Relaxed structures from a DFT study of La on Sc's site in Sc2O3 (Ia-3)

They can include metastable forms and reference structures, such as a clean host or a free molecule. Learned potentials proposed many of the starting structures, and made any amorphous part.

A periodic cell (LaO48Sc31, charge +2), relaxed in r2SCAN with forces of up to 0.28 eV/Å left:
80
Lattice="0 0 -9.8336 0 9.8336 0 9.8336 0 0" pbc="T T T"
Sc 4.871 4.934 -9.819
Sc 7.318 7.005 -9.784
Sc 2.53 7.642 -9.784
Sc 4.975 9.808 -9.827
O 3.562 1.246 -8.911
O 6.225 3.659 -8.905
O 1.387 6.047 -8.856
O 0.494 3.071 -8.765
O 9.152 2.13 -8.719
O 8.29 8.472 -8.669
O 6.395 1.01 -8.483
O 3.487 3.899 -8.459
O 5.817 6.282 -8.516
O 4.043 8.43 -8.529
O 8.528 5.797 -8.445
O 1.349 8.68 -8.313
Sc 4.912 2.441 -7.731
Sc 9.795 7.282 -7.632
Sc 7.005 4.902 -7.362
Sc 2.83 9.786 -7.359
Sc 2.195 4.981 -7.293
Sc 7.595 9.735 -7.222
Sc 4.926 7.359 -7
Sc 9.813 2.482 -6.797
O 1.276 0.918 -6.344
O 8.53 4.012 -6.258
O 3.648 5.862 -6.298
O 6.168 8.864 -6.257
O 3.993 1.361 -6.225
O 5.832 3.52 -6.21
O 0.97 6.31 -6.158
O 8.868 8.393 -6.114
O 8.414 1.274 -5.907
O 1.416 3.644 -5.922
O 6.321 6.194 -5.833
O 3.534 8.532 -5.84
Sc 2.482 2.1 -4.947
Sc 7.343 2.82 -4.91
Sc 4.926 4.917 -4.9
Sc 9.832 4.948 -4.892
Sc 2.479 7.037 -4.884
Sc 0.008 9.804 -4.897
Sc 4.895 9.825 -4.895
Sc 7.37 7.694 -4.844
O 6.295 1.293 -4.009
O 3.506 3.633 -3.998
O 8.463 6.215 -3.964
O 1.397 8.543 -4.007
O 0.943 1.412 -3.705
O 8.891 3.551 -3.666
O 3.635 0.943 -3.556
O 3.994 6.312 -3.615
O 5.855 8.451 -3.609
O 6.199 3.981 -3.528
O 1.298 5.847 -3.515
O 8.567 8.906 -3.456
Sc 4.9 2.463 -2.849
Sc 0.032 7.365 -2.817
Sc 7.01 0.035 -2.487
Sc 2.81 4.927 -2.463
Sc 7.686 4.969 -2.483
Sc 2.196 9.79 -2.513
Sc 0.03 2.533 -2.199
Sc 4.941 7.381 -2.1
O 8.46 1.154 -1.521
O 1.304 4.009 -1.354
O 6.183 5.85 -1.363
O 3.694 8.889 -1.365
O 5.791 1.41 -1.311
O 3.999 3.527 -1.311
O 8.871 6.399 -1.268
O 1.122 8.306 -1.335
O 1.514 1.313 -1.133
O 8.403 3.742 -1.02
O 3.528 6.189 -0.941
O 6.386 8.564 -0.936
Sc 7.255 2.289 -0.155
Sc 2.54 2.737 -0.126
Sc 9.773 4.99 -0.082
La 9.78 9.78 -0.022

A periodic cell (LaO96Sc63, charge +2), relaxed in r2SCAN:
160
Lattice="-9.8336 -9.8336 0 -9.8336 0 -9.8336 0 -9.8336 -9.8336" pbc="T T T"
O -11.385 -11.206 -18.515
O -13.852 -13.401 -18.364
O -16.196 -15.747 -18.3
Sc -12.668 -14.788 -17.203
Sc -12.067 -9.949 -17.05
Sc -14.754 -12.316 -16.851
Sc -9.844 -7.352 -16.621
O -16.024 -13.811 -16.133
O -13.505 -10.809 -16.099
O -8.564 -8.913 -16.129
O -15.707 -18.299 -16.037
O -13.845 -16.163 -16.042
O -10.785 -11.268 -15.952
O -18.245 -16.02 -15.744
O -13.358 -13.479 -15.675
O -11.248 -8.563 -15.738
Sc -12.299 -16.874 -14.77
Sc -14.739 -14.767 -14.728
Sc -17.201 -12.632 -14.718
Sc -12.298 -11.981 -14.686
Sc -9.823 -9.877 -14.71
Sc -14.768 -9.84 -14.721
Sc -7.359 -7.753 -14.735
Sc -9.838 -4.886 -14.711
O -13.385 -18.378 -13.839
O -16.165 -16.046 -13.82
O -11.205 -13.459 -13.816
O -8.427 -11.132 -13.803
O -13.339 -8.555 -13.817
O -10.786 -16.126 -13.506
O -15.683 -13.364 -13.453
O -8.897 -8.45 -13.459
O -10.758 -6.318 -13.453
O -13.472 -15.698 -13.361
O -8.538 -13.831 -13.354
O -13.812 -11.232 -13.442
O -6.214 -8.906 -13.361
O -18.374 -13.824 -13.347
O -11.111 -10.782 -13.321
Sc -14.778 -17.211 -12.664
Sc -9.805 -12.293 -12.64
Sc -16.859 -14.762 -12.279
Sc -11.976 -14.709 -12.338
Sc -12.632 -9.837 -12.27
Sc -7.707 -9.846 -12.269
Sc -2.836 -9.817 -12.347
Sc -11.938 -4.927 -12.265
Sc -9.804 -17.139 -12.045
Sc -14.745 -12.293 -11.933
Sc -4.898 -12.302 -11.94
Sc -9.829 -7.39 -11.927
O -11.217 -18.517 -11.381
O -8.53 -15.659 -11.193
O -13.468 -13.806 -11.222
O -18.577 -11.35 -11.182
O -16.003 -10.779 -11.224
O -6.168 -10.781 -11.204
O -11.114 -8.904 -11.208
O -8.536 -5.878 -11.22
O -10.788 -13.308 -11.13
O -8.86 -11.252 -11.111
O -13.811 -8.445 -11.122
O -4.034 -8.439 -11.145
O -5.845 -6.308 -11.123
O -10.777 -3.5 -11.095
O -11.248 -15.934 -10.858
O -16.138 -13.48 -10.765
O -6.31 -13.471 -10.775
O -13.345 -11.121 -10.76
O -3.455 -11.123 -10.78
O -8.425 -8.57 -10.756
O -11.232 -6.212 -10.761
Sc -7.313 -16.926 -9.955
Sc -2.568 -7.547 -10.003
Sc -9.891 -14.67 -9.926
Sc -4.947 -14.764 -9.828
Sc -12.311 -12.63 -9.818
Sc -17.156 -12.007 -9.791
Sc -7.355 -11.964 -9.827
Sc -9.83 -9.855 -9.822
Sc -4.862 -9.858 -9.832
Sc -14.745 -9.85 -9.829
Sc -12.3 -7.734 -9.823
Sc -7.352 -7.052 -9.831
Sc -9.821 -4.941 -9.823
Sc -4.931 -4.901 -9.824
Sc -12.326 -2.868 -9.801
O -8.437 -13.566 -8.873
O -11.22 -11.135 -8.878
O -16.183 -8.586 -8.906
O -6.226 -8.566 -8.897
O -13.422 -6.227 -8.894
O -3.538 -6.162 -8.907
O -8.442 -3.68 -8.879
O -9.323 -16.574 -8.751
O -10.485 -17.536 -8.723
O -8.876 -6.348 -8.55
O -13.807 -13.354 -8.53
O -15.663 -11.238 -8.528
O -5.818 -11.24 -8.542
O -3.405 -8.838 -8.499
O -10.778 -8.458 -8.545
O -11.116 -13.828 -8.447
O -8.522 -10.824 -8.436
O -13.48 -8.896 -8.424
O -6.188 -5.885 -8.427
O -11.137 -4.039 -8.437
O -8.517 -1.091 -8.316
Sc -9.836 -12.301 -7.713
Sc -14.791 -7.404 -7.727
Sc -4.876 -7.378 -7.73
Sc -9.86 -2.551 -7.646
Sc -16.856 -9.878 -7.351
Sc -11.949 -9.841 -7.371
Sc -7 -9.848 -7.381
Sc -7.709 -4.953 -7.374
Sc -2.801 -4.905 -7.364
Sc -7.657 -14.662 -7.292
Sc -9.833 -7.393 -7.035
Sc -4.904 -2.468 -7.007
O -13.459 -10.781 -6.3
O -8.529 -8.909 -6.344
O -11.134 -5.874 -6.324
O -6.197 -3.992 -6.306
O -8.882 -13.34 -6.177
O -10.777 -11.245 -6.199
O -5.817 -8.457 -6.22
O -3.962 -6.312 -6.208
O -1.287 -5.824 -6.248
O -8.881 -3.557 -6.184
O -11.227 -8.559 -5.857
O -8.442 -6.22 -5.86
O -6.306 -11.134 -5.849
O -3.509 -3.634 -5.844
O -6.303 -1.308 -5.841
Sc -7.363 -7.722 -4.952
Sc -12.288 -11.944 -4.91
Sc -9.828 -9.834 -4.932
Sc -2.479 -7.01 -4.887
Sc -9.831 -4.936 -4.931
Sc -4.915 -4.92 -4.92
Sc -7.362 -2.829 -4.914
Sc -4.917 -0.017 -4.923
O -8.445 -11.132 -4.008
O -6.3 -6.21 -3.983
O -1.392 -3.636 -3.961
O -8.883 -8.433 -3.696
O -5.841 -3.528 -3.623
O -3.98 -1.4 -3.631
O -11.106 -10.77 -3.489
O -6.185 -8.895 -3.545
O -3.618 -5.858 -3.517
Sc -9.825 -12.321 -2.819
Sc -4.898 -7.384 -2.821
Sc -7.658 -9.871 -2.527
Sc -7.013 -4.91 -2.473
O -3.643 -4.006 -1.37
O -5.839 -6.326 -1.305
O -8.343 -8.514 -1.13
La -0.072 -0.059 -0.053

A periodic cell (LaO48Sc31, charge +2), relaxed in HSE06 with forces of up to 0.25 eV/Å left:
80
Lattice="0 0 -9.8336 0 9.8336 0 9.8336 0 0" pbc="T T T"
Sc 4.873 4.934 -9.822
Sc 7.317 7.005 -9.785
Sc 2.529 7.646 -9.788
Sc 4.971 9.809 -9.829
O 3.57 1.25 -8.909
O 6.22 3.656 -8.905
O 1.383 6.046 -8.85
O 0.488 3.062 -8.757
O 9.178 2.129 -8.721
O 8.305 8.478 -8.671
O 6.397 1.008 -8.487
O 3.485 3.9 -8.463
O 5.821 6.277 -8.514
O 4.037 8.434 -8.526
O 8.524 5.805 -8.449
O 1.349 8.679 -8.318
Sc 4.911 2.442 -7.732
Sc 9.799 7.28 -7.628
Sc 7.005 4.904 -7.361
Sc 2.83 9.786 -7.359
Sc 2.196 4.984 -7.29
Sc 7.589 9.727 -7.219
Sc 4.923 7.358 -7
Sc 9.815 2.479 -6.797
O 1.281 0.92 -6.333
O 8.525 4.005 -6.251
O 3.645 5.864 -6.291
O 6.167 8.86 -6.251
O 3.989 1.358 -6.228
O 5.836 3.526 -6.214
O 0.972 6.304 -6.159
O 8.863 8.397 -6.116
O 8.417 1.272 -5.915
O 1.41 3.644 -5.926
O 6.313 6.197 -5.835
O 3.538 8.53 -5.842
Sc 2.481 2.099 -4.945
Sc 7.343 2.822 -4.911
Sc 4.925 4.917 -4.898
Sc 9.828 4.947 -4.893
Sc 2.477 7.039 -4.881
Sc 0.009 9.802 -4.895
Sc 4.894 9.826 -4.896
Sc 7.37 7.692 -4.844
O 6.288 1.298 -4.006
O 3.513 3.628 -3.993
O 8.466 6.217 -3.958
O 1.394 8.542 -4
O 0.943 1.408 -3.705
O 8.89 3.555 -3.661
O 3.63 0.943 -3.56
O 3.987 6.308 -3.612
O 5.859 8.454 -3.608
O 6.201 3.979 -3.534
O 1.298 5.849 -3.521
O 8.564 8.9 -3.46
Sc 4.9 2.463 -2.848
Sc 0.033 7.365 -2.817
Sc 7.008 0.035 -2.491
Sc 2.809 4.928 -2.463
Sc 7.685 4.966 -2.482
Sc 2.193 9.793 -2.508
Sc 0.03 2.53 -2.2
Sc 4.939 7.382 -2.101
O 8.456 1.156 -1.514
O 1.303 4.004 -1.352
O 6.186 5.859 -1.359
O 3.695 8.885 -1.365
O 5.798 1.408 -1.313
O 3.993 3.533 -1.315
O 8.871 6.392 -1.268
O 1.123 8.307 -1.337
O 1.518 1.32 -1.137
O 8.403 3.743 -1.023
O 3.534 6.194 -0.94
O 6.379 8.564 -0.938
Sc 7.254 2.288 -0.155
Sc 2.544 2.738 -0.128
Sc 9.77 4.989 -0.081
La 9.799 9.783 -0.039

A periodic cell (LaO48Sc31, charge +2), relaxed in DD-RSH-CAM:
80
Lattice="0 0 -9.8336 0 9.8336 0 9.8336 0 0" pbc="T T T"
Sc 4.877 4.933 -9.826
Sc 7.318 7.005 -9.788
Sc 2.53 7.644 -9.793
O 3.573 1.252 -8.906
O 6.214 3.652 -8.904
O 0.478 3.062 -8.757
O 1.374 6.046 -8.845
O 9.192 2.136 -8.723
O 8.308 8.477 -8.671
O 6.398 1.006 -8.488
O 3.48 3.905 -8.466
O 8.522 5.811 -8.452
O 5.824 6.273 -8.512
O 4.034 8.439 -8.524
O 1.357 8.679 -8.324
Sc 4.908 2.442 -7.734
Sc 9.803 7.286 -7.628
Sc 7.005 4.906 -7.36
Sc 2.834 9.781 -7.352
Sc 2.2 4.991 -7.284
Sc 7.584 9.717 -7.216
Sc 4.923 7.358 -6.999
Sc 9.814 2.48 -6.799
O 1.283 0.926 -6.329
O 3.646 5.868 -6.283
O 3.988 1.354 -6.23
O 5.839 3.53 -6.22
O 8.524 4 -6.247
O 0.97 6.3 -6.162
O 6.167 8.855 -6.243
O 8.859 8.402 -6.118
O 8.42 1.272 -5.922
O 1.405 3.642 -5.931
O 6.308 6.199 -5.837
O 3.542 8.525 -5.84
Sc 2.48 2.097 -4.944
Sc 7.34 2.825 -4.91
Sc 4.926 4.917 -4.897
Sc 9.826 4.95 -4.891
Sc 2.474 7.039 -4.882
Sc 0.013 9.8 -4.897
Sc 4.895 9.824 -4.895
Sc 7.369 7.692 -4.843
O 6.285 1.3 -4.002
O 3.517 3.625 -3.992
O 8.467 6.22 -3.955
O 1.391 8.539 -3.995
O 0.941 1.404 -3.702
O 8.891 3.558 -3.659
O 3.631 0.947 -3.567
O 3.983 6.304 -3.61
O 5.861 8.458 -3.603
O 6.205 3.977 -3.539
O 1.301 5.851 -3.524
O 8.562 8.9 -3.467
Sc 4.901 2.465 -2.847
Sc 0.032 7.362 -2.817
Sc 7.007 0.033 -2.489
Sc 2.811 4.929 -2.462
Sc 7.687 4.965 -2.481
Sc 2.201 9.798 -2.513
Sc 0.024 2.528 -2.201
Sc 4.937 7.382 -2.101
O 8.453 1.152 -1.505
O 6.19 5.864 -1.357
O 3.691 8.882 -1.361
O 5.803 1.406 -1.315
O 3.989 3.538 -1.318
O 1.305 3.998 -1.348
O 8.872 6.386 -1.271
O 1.123 8.318 -1.342
O 1.517 1.323 -1.141
O 8.403 3.739 -1.025
O 3.539 6.195 -0.938
O 6.369 8.56 -0.937
Sc 7.255 2.289 -0.154
Sc 2.55 2.737 -0.131
Sc 9.765 4.986 -0.084
Sc 4.967 9.812 0
La 9.8 9.782 -0.035

A periodic cell (LaO48Sc31, charge +1, net moment 1 μB), relaxed in HSE06:
80
Lattice="0 0 -9.8336 0 9.8336 0 9.8336 0 0" pbc="T T T"
La 0.007 0.053 -9.789
Sc 7.366 7.007 -9.795
Sc 2.513 7.653 -9.797
O 3.57 1.276 -8.895
O 6.249 3.645 -8.9
O 1.402 6.127 -8.876
O 8.34 8.467 -8.693
O 0.893 3.397 -8.571
O 8.477 1.567 -8.464
O 5.852 6.288 -8.523
O 4.043 8.443 -8.542
O 6.265 0.972 -8.376
O 3.603 3.974 -8.447
O 8.546 5.803 -8.432
O 1.376 8.704 -8.308
Sc 4.879 2.51 -7.703
Sc 9.823 7.291 -7.651
Sc 2.104 4.884 -7.364
Sc 7.015 4.908 -7.363
Sc 2.85 9.801 -7.353
Sc 7.685 9.757 -7.21
Sc 9.792 2.498 -6.961
Sc 4.924 7.349 -7.006
O 1.266 0.935 -6.376
O 8.524 3.987 -6.269
O 3.622 5.836 -6.311
O 6.192 8.874 -6.264
O 3.979 1.379 -6.214
O 5.847 3.53 -6.201
O 0.949 6.268 -6.187
O 8.894 8.407 -6.123
O 1.359 3.612 -5.862
O 8.451 1.277 -5.801
O 6.311 6.201 -5.838
O 3.547 8.527 -5.849
Sc 2.456 2.103 -4.949
Sc 7.362 2.818 -4.895
Sc 4.917 4.917 -4.908
Sc 9.831 4.927 -4.902
Sc 2.468 7.01 -4.92
Sc 7.38 7.699 -4.858
Sc 0.019 9.822 -4.898
Sc 4.911 9.829 -4.902
O 6.285 1.3 -3.986
O 3.513 3.623 -3.992
O 8.461 6.215 -3.957
O 1.408 8.537 -4
O 0.957 1.394 -3.684
O 3.635 0.94 -3.56
O 8.892 3.559 -3.639
O 3.992 6.311 -3.626
O 5.867 8.452 -3.613
O 6.206 3.983 -3.515
O 1.304 5.85 -3.536
O 8.565 8.892 -3.471
Sc 4.891 2.471 -2.835
Sc 0.037 7.361 -2.804
Sc 7.02 0.025 -2.486
Sc 2.824 4.931 -2.466
Sc 7.723 4.962 -2.462
Sc 2.179 9.812 -2.515
Sc 0.046 2.532 -2.198
Sc 4.948 7.371 -2.111
O 8.48 1.14 -1.528
O 1.306 4.019 -1.389
O 6.213 5.868 -1.373
O 3.687 8.887 -1.389
O 5.801 1.395 -1.3
O 3.996 3.554 -1.303
O 8.901 6.352 -1.264
O 1.096 8.352 -1.327
O 1.539 1.366 -1.114
O 8.441 3.701 -0.973
O 3.551 6.206 -0.944
O 6.363 8.563 -0.934
Sc 7.273 2.272 -0.161
Sc 2.494 2.825 -0.037
Sc 0.003 4.914 -0.002
Sc 4.906 4.939 0
Sc 4.911 9.799 -0.048

A periodic cell (LaO48Sc31, charge +1, net moment 1 μB), relaxed in DD-RSH-CAM:
80
Lattice="0 0 -9.8336 0 9.8336 0 9.8336 0 0" pbc="T T T"
Sc 4.918 4.919 -9.83
Sc 9.831 4.938 -9.809
Sc 7.356 7.018 -9.788
Sc 2.537 7.621 -9.772
Sc 4.935 9.829 -9.818
O 3.448 1.264 -8.924
O 6.263 3.637 -8.883
O 1.391 6.155 -8.863
O 8.331 8.485 -8.713
O 0.942 3.468 -8.566
O 8.71 1.513 -8.461
O 3.607 3.96 -8.477
O 5.849 6.281 -8.521
O 4.023 8.441 -8.523
O 6.149 0.959 -8.442
O 8.536 5.826 -8.426
O 1.365 8.717 -8.307
Sc 4.888 2.464 -7.739
Sc 9.81 7.311 -7.652
Sc 2.112 4.886 -7.382
Sc 7.012 4.906 -7.361
Sc 2.825 9.79 -7.355
Sc 7.646 0.034 -7.321
Sc 9.799 2.482 -7.002
Sc 4.934 7.364 -7.008
O 1.285 0.945 -6.299
O 8.525 3.979 -6.272
O 3.623 5.85 -6.305
O 6.204 8.891 -6.267
O 3.984 1.376 -6.24
O 5.842 3.53 -6.211
O 0.944 6.276 -6.193
O 8.881 8.436 -6.152
O 1.377 3.623 -5.868
O 8.454 1.29 -5.796
O 6.311 6.213 -5.842
O 3.555 8.527 -5.845
Sc 2.536 2.151 -5.013
Sc 9.804 9.765 -4.963
Sc 7.355 2.822 -4.904
Sc 4.924 4.928 -4.914
Sc 9.832 4.928 -4.918
Sc 2.473 7.013 -4.935
Sc 7.37 7.722 -4.881
Sc 4.922 9.829 -4.924
O 6.258 1.312 -3.981
O 3.538 3.637 -3.995
O 8.459 6.223 -3.959
O 1.401 8.582 -3.999
O 0.868 1.594 -3.719
O 3.579 0.953 -3.595
O 8.882 3.571 -3.627
O 1.306 5.865 -3.554
O 3.984 6.317 -3.62
O 5.866 8.467 -3.615
O 6.208 3.988 -3.522
O 8.567 8.905 -3.481
Sc 4.897 2.475 -2.82
Sc 0.029 7.349 -2.81
Sc 7.002 0.044 -2.475
Sc 2.819 4.944 -2.466
Sc 2.295 9.678 -2.472
Sc 7.709 4.968 -2.449
Sc 9.78 2.62 -2.106
Sc 4.973 7.364 -2.105
O 8.446 1.153 -1.5
O 1.286 4.045 -1.371
O 6.219 5.869 -1.365
O 3.718 8.855 -1.373
O 1.515 1.362 -1.325
O 5.794 1.393 -1.294
O 3.975 3.561 -1.316
O 8.89 6.365 -1.266
O 1.162 8.282 -1.346
O 8.425 3.708 -0.932
O 3.573 6.196 -0.941
O 6.363 8.563 -0.937
Sc 2.485 2.832 -0.055
La 0.019 0.011 -0.022
Sc 7.295 2.183 -0.014
